## diamond (C), biaxially strained by +2% in the (001) plane
LDA results
volume per atom: 5.7 Å^3/atom
experiment: unstrained C (Fd-3m): volume 5.67 Å³/atom (313 K, diffraction)